## U4ReOsAl6 (P-3m1), (10-10) surface, 13.6 Å film
rVV10 results
remark: doubtful: the cells may differ in a second way, such as a distortion that only some of them made, so their differences needn't come from the stated change
net magnetic moment μ: 0.22 μ_B/atom

## V2Fe3Al (P4/mmm), (101) surface, 10.8 Å film
DFT (PBEsol) results
surface formation energy: 3.22 J/m2

## NbS2 (P-6m2), sheet, 2 layers
r²SCAN+rVV10 results
computed energy gap: 0.00 eV
measured: bulk NbS2 (P63/mmc): band gap 0 eV (a metal, no gap)

## orthorhombic perovskite GeO3Zn, P on the Zn site (P_{Zn}), doped with 25% phosphorus
MS0 results
net spin magnetisation per cell: 1 Bohr magnetons
maximum spin magnetic moment on a single atom: 0.307 Bohr magnetons

## rhombohedral Al8C3N4 (No. 166), Br on the C site (Br_{C}) (4-fold site), 1 in every 9 substituted
DFT (PBEsol) results
energy of substitution: 2.69 eV

## hexagonal CW (No. 187), vanadium on the W site, 1 in every 18 substituted
r2SCAN meta-GGA results
energy of substitution: 0.07 eV

## monoclinic GeNa2S3 (No. 14), O on the S site (O_{S}) (5-fold site), 1 in every 12 substituted
HSE06 hybrid DFT results
computed maximum bandgap in the neighbourhood of the Fermi energy: 3.653 eV
computed gap between the highest occupied and lowest unoccupied levels: 3.653 eV

## monoclinic GeNi2V (No. 11)
r2SCAN meta-GGA results
near-Fermi-level density of states (DOS, window half-width ≈ 0.2 eV): 0.682 states/eV per atom

## orthorhombic CoCr (No. 51), (001) facet, slab thickness = 17.2 Å
r²SCAN+rVV10 results
near-Fermi-level density of states (DOS, window half-width ≈ 0.2 eV): 1.061 states/eV per atom

## rhombohedral NiO (No. 166)
r2SCAN meta-GGA results
maximum spin magnetic moment on a single atom: 1.556 Bohr magnetons
measured: ordered moment 2 μB (rhombohedral, for Ni, neutron diffraction)

## hexagonal Fe2Mo (No. 194)
PBEsol+SOC results
remark: doubtful
near-Fermi-level density of states (DOS, window half-width ≈ 0.4 eV): 1.234 states/eV per atom
maximum spin magnetic moment on a single atom: 1.002 Bohr magnetons
largest magnitude of the atomic orbital moment μL: 0.047 Bohr magnetons

## MgVI4 (P2/m), sheet, 2 layers
HISS results
average electron effective mass: 0.33 m_0

## triclinic C3GeSi3Sn (No. 1), As on the C site (As_{C}) (site 6 of 6), 1 in every 12 substituted
r2SCAN meta-GGA results
a-axis length: 3.373 Å
b-axis length: 6.047 Å
lattice parameter c: 11.86 Å
mean dopant-site bond length (CN = 4): 2.375 Å
ΔV_atom/V_atom: 4.505 %

## monoclinic B4InSb5 (No. 8), neutral B monovacancy (V_{B}) (site 1 of 2), 30-atom host supercell, chemical potentials taken from the elemental phases
r²SCAN+SOC results
remark: doubtful: it includes the strain energy of another functional's geometry
ΔEf: -0.36 eV

## ScSiSe3, Tl substituting for Si in a sheet, 1 in 8
HISS results
computed maximum bandgap in the neighbourhood of the Fermi energy: 1.344 eV
computed gap between the highest occupied and lowest unoccupied levels: 1.344 eV
net spin magnetisation per cell: 1 Bohr magnetons
maximum spin magnetic moment on a single atom: 0.180 Bohr magnetons

## InAl5As6 (R3), neutral In interstitial, 24-atom cell
TPSSh results
computed maximum bandgap in the neighbourhood of the Fermi energy: 0.802 eV
computed gap between the highest occupied and lowest unoccupied levels: 0.000 eV

## monoclinic C3SbTi4 (No. 12)
DFT (PBEsol) results
near-Fermi-level density of states (DOS, window half-width ≈ 0.4 eV): 0.558 states/eV per atom

## tetragonal AsIn (No. 136), (001) facet, slab thickness = 6.5 Å
HSEsol results
electron affinity (EA): 4.53 eV
measured: AsIn (F-43m): electron affinity 4.9 eV (300 K)

## monoclinic Pd2Si2Zn (No. 12)
mBEEF results
computed energy gap: 0.00 eV

## cubic CoIrZnZr (No. 216), (110) facet, slab thickness = 4.3 Å
PBEsol+DMFT results
max. long-lived d moment (PM state): 0.454 Bohr magnetons
max. instantaneous d moment: 1.462 Bohr magnetons
quasiparticle mass enhancement factor m*/mb: 1.509

## rhombohedral BiCuSr (No. 160), Ag on the Cu site (Ag_{Cu}) (7-fold site), 1 in every 8 substituted
HSE12s results
near-Fermi-level density of states (DOS, window half-width ≈ 0.4 eV): 0.090 states/eV per atom

## trigonal P2Pb3Se6 (No. 147)
r2SCAN meta-GGA results
computed energy gap: 0.99 eV

## NbPt2 (Immm), In substituting for Pt, 1 in 18
HSE06 hybrid DFT results
near-Fermi-level density of states (DOS, window half-width ≈ 0.4 eV): 0.395 states/eV per atom

## tetragonal BC2LaY (No. 107)
DFT-LDA results
remark: doubtful: it includes the strain energy of another functional's geometry
formation energy from the elements: -0.34 eV atom⁻¹

## Hf4ZrS4Se6, Sb substituting for Se (site 4 of 6) in a sheet, 8.33% Sb
DFT (PBEsol) results
computed gap between the highest occupied and lowest unoccupied levels: 0.000 eV

## BaCo2Si2 (I4/mmm), (101) surface, 11.1 Å film
DFT-LDA results
E_vac − EF: 4.27 eV

## tetragonal Te4Zr5 (No. 87), Ta on the Zr site (Ta_{Zr}) (12-fold site), doped with 10% tantalum
optB88-vdW results
near-Fermi-level density of states (DOS, window half-width ≈ 0.4 eV): 0.580 states/eV per atom

## triclinic Pb7SSe2Te4 (No. 1), Bi on the Te site (Bi_{Te}) (site 4 of 4), 1 in every 8 substituted
HSE06 hybrid DFT results
remark: doubtful: it includes the strain energy of another functional's geometry
energy of substitution: 1.78 eV

## MnBi2GeS6 (R3), neutral S vacancy (2-fold site), 30-atom cell
HSE06 hybrid DFT results
remark: not the ground state; doubtful: the cells may differ in a second way, such as a distortion that only some of them made, so their differences needn't come from the stated change
computed maximum bandgap in the neighbourhood of the Fermi energy: 0.315 eV
computed gap between the highest occupied and lowest unoccupied levels: 0.315 eV
net spin magnetisation per cell: 13 Bohr magnetons
maximum spin magnetic moment on a single atom: 4.424 Bohr magnetons

## cubic CoCr2Ge (No. 216)
DFT (PBEsol) results
remark: doubtful
near-Fermi-level density of states (DOS, window half-width ≈ 0.4 eV): 0.959 states/eV per atom
degree of spin polarisation around EF: 66.50 %
maximum spin magnetic moment on a single atom: 1.560 Bohr magnetons

## cubic AgAuMg2 (No. 225), (110) facet, slab thickness = 18.5 Å
HISS results
remark: doubtful: it includes the strain energy of another functional's geometry
surface formation energy: 0.95 J/m2

## orthorhombic K3O4Pt2 (No. 63), neutral Pt monovacancy (V_{Pt}) (site 2 of 2), 36-atom host supercell, chemical potentials taken from the elemental phases
BEEF-vdW results
remark: doubtful: it includes the strain energy of another functional's geometry
ΔEf: 1.74 eV